Q: What does r2SCAN with spin-orbit coupling, by independent particles and with the shift to HSE06's gap, at long wavelengths give for sodalite-type Sr4Al6O12Te (gap: HSE06, wavelength: 589, thickness: 500)?
A: The index of refraction n(λ → ∞) at the independent-particle level with spin-orbit effects is 1.72 and the static birefringence Δn (IPA, with SOC) is 0.000.

Task: estimate the r2SCAN+rVV10 result for As2O3Te2Cl8 in I41/amd.
Answer: ρ_calc 3.11 g/cm^3, energy relative to competing phases 35 meV/atom and cohesive energy (E_coh) 2.95 eV atom⁻¹

Measurements on Y3Sc2Ga3O12 (Ia-3d) find a refractive index of 1.93 (garnet, at 1060 nm).
Q: What does r2SCAN, of the electrons alone, at long wavelengths give for YSGG garnet?
A: The refractive index n is 1.975 and the birefringence magnitude is 0.000.

Q: What does r2SCAN, for one domain at 0 K give for Ba(BH4)I in R3m?
A: The abs(d33) is 26.9 pC/N.

Q: What does r2SCAN+rVV10 give for cesium tetraiodomercurate in P21/m?
A: The ρ_calc is 4.90 g/cm^3, the energy relative to competing phases is -5 meV/atom and the cohesive energy (E_coh) is 2.36 eV atom⁻¹.

Task: estimate the r2SCAN+rVV10 result for TlAsSe2 in R-3m (remark: without LO-TO splitting).
Answer: highest optical phonon frequency at Γ 193 cm^-1

Q: What does r²SCAN give for Sr7Ti9P4O16 in P4/mmm (wavelength: 555, thickness: 200)?
A: The smallest principal value of ħω_p is 0.38 eV, the intermediate-to-maximum principal plasma frequency ratio is 1, the optical reflectance for 555 nm light is 18 %, the localized surface plasmon resonance quality factor −ε1/ε2 at 555 nm is 0.00, the L* value is 50 and the a* (CIE 1976 L*a*b*) is -3.

Task: estimate the r²SCAN result for Tl2Bi2TeSe3 in R3m.
Answer: E_f -0.46 eV atom⁻¹

Q: What does r²SCAN give for Li13Pb3 in R-3m?
A: The ρ_calc is 3.95 g/cm^3, the cohesive energy (E_coh) is 2.13 eV atom⁻¹ and the DOS at EF is 0.27 per eV per atom.

Q: What does r2SCAN+D4 give for CdSb2S4 in C2/m?
A: The minimum splitting between the top two valence bands near the VBM is 0.15 eV, the smallest principal effective mass of holes is 0.61 mₑ, the effective hole mass mh* along the direction of largest mass is 4.38 mₑ and the energy separation between the highest and second-highest valence bands at the VBM k-point is 0.41 eV.

Q: What does an independent-particle absorption spectrum (r2SCAN, shifted to HSE06's gap) give for KN3 in C2/m (gap: HSE06, wavelength: 589, thickness: 500)?
A: The computed optical absorption edge minus bandgap is 0.42 eV and the polarization anisotropy of the absorption onset is 0.46 eV.

Task: estimate the r2SCAN+rVV10 result for Cs2As2P in Fmmm.
Answer: principal component of the electric field gradient at the arsenic nucleus -19.26 10²¹ V/m², EFG asymmetry parameter η at As 0.67, As-75 NQR line position 77.66 MHz and CQ(⁷⁵As) 144.8 MHz

Q: What does r2SCAN+rVV10 give for TlInS2 in C2/c?
A: The electron density-of-states effective mass is 0.28 mₑ, the electron effective mass in the lightest direction is 0.19 mₑ, the maximum directional electron effective mass is 0.40 mₑ, the splitting between the lowest and next conduction bands at the conduction band minimum is 0.26 eV, the valence-band DOS effective mass is 0.50 mₑ and the smallest principal effective mass of holes is 0.23 mₑ.

Task: estimate the HSE result for BaYCuTe3 in Cmcm.
Answer: magnetic moment 0.00 μB/atom

Q: What does r²SCAN give for SrHgIn in P63/mmc?
A: The computed bandgap is 0.00 eV.

Q: What does r²SCAN give for LaZnIn3 in I4mm?
A: The frequency of the highest optical mode at q = 0 neglecting LO–TO splitting is 215 cm^-1, the min. optical phonon freq. is 12 cm^-1 and the frequency of La vibrating in phase with its periodic images is 71 cm^-1.

Task: estimate the HSE result for Ba2NiTiO6 in R-3m.
Answer: computed smallest direct gap 3.26 eV

Q: What does r2SCAN+rVV10 give for cesium silver bismuth bromide double perovskite?
A: The effective hole mass mh* along the direction of largest mass is 0.41 mₑ, the energy separation between the highest and second-highest valence bands at the VBM k-point is 0.70 eV, the minimum energy separation to the next conduction band for states near the CBM is 2.06 eV, the minimum splitting between the top two valence bands near the VBM is 0.60 eV, the highest conduction- or valence-band effective mass m* in any direction is 0.41 mₑ and the DOS effective mass (electron or hole, whichever is larger) is 1.09 mₑ.

Q: What does r2SCAN+rVV10 give for NiBi6Br in C2/m?
A: The magnetic moment is 0.00 μB/atom.

Q: What does r2SCAN, from the Fermi surface give for ZrTeI in P3m1?
A: The directionally averaged Drude plasma energy is 3.62 eV.

Q: What does HSE give for LaMgSbO in P4/nmm?
A: The computed bandgap is 1.43 eV.

Task: estimate the a learned potential, at 300 K with vibrations, on a structure that the potential relaxed and DFT didn't result for 211 MAX phase chromium aluminum carbide.
Answer: MLIP atomic volume at 300 K with phonon contributions 11.23 Å³/atom

Task: estimate the derived from G0W0 from r2SCAN (with r2SCAN's spin-orbit coupling added) result for MgCdSn2P4 in I-4.
Answer: computed absolute deviation of the G0W0 bandgap with spin-orbit coupling from 1.7 eV 0.08 eV

Q: What does r2SCAN+rVV10 give for PrRh2IrB2 in P6222?
A: The ρ_calc is 11.46 g/cm^3, the energy relative to competing phases is 30 meV/atom and the DOS at EF is 0.47 per eV per atom.

Q: What does r²SCAN give for Pb2GeF8 in C2/m?
A: The magnetic moment is 0.00 μB/atom.

Task: estimate the r²SCAN result for Ca2MgAl2 in Immm.
Answer: ρ_calc 1.97 g/cm^3, energy relative to competing phases 73 meV/atom, cohesive energy (E_coh) 2.80 eV atom⁻¹ and DOS at EF 0.51 per eV per atom

Q: What does r²SCAN give for CaNiGa3Ge in I4mm?
A: The frequency of the highest optical mode at q = 0 neglecting LO–TO splitting is 276 cm^-1, the min. optical phonon freq. is 57 cm^-1 and the frequency of Ca vibrating in phase with its periodic images is 201 cm^-1.

Experiment gives LaAg (Pm-3m) a volume of 26.58 Å³/atom (diffraction).
Q: What does r²SCAN give for CsCl-type LaAg in Pm-3m?
A: The cell volume per atom is 27.8 Å³/atom.

Task: estimate the r2SCAN+rVV10 result for YPtSi in Pnma.
Answer: E_f -1.28 eV atom⁻¹

Task: estimate the r2SCAN+rVV10 result for TiMo2NiB3 in Cmcm.
Answer: degree of current spin polarization (negative when minority-spin dominated) 0.0 %, rms electron velocity at the Fermi level 3.32 10⁵ m/s, smallest principal value of the plasma frequency tensor 3.39 eV, ρλ figure of merit 13.9 10⁻¹⁶ Ω m², ρλ along the best axis 13.2 10⁻¹⁶ Ω m² and ρ × λ (worst-case axis) 15.2 10⁻¹⁶ Ω m²

Task: estimate the r2SCAN+rVV10 result for ZrMoTe4 in P2/m.
Answer: ρ_calc 6.74 g/cm^3, energy relative to competing phases 113 meV/atom, cohesive energy (E_coh) 4.23 eV atom⁻¹ and DOS at EF 0.45 per eV per atom

Q: What does r²SCAN give for La3ThPt3 in R-3c?
A: The cell volume per atom is 27.6 Å³/atom.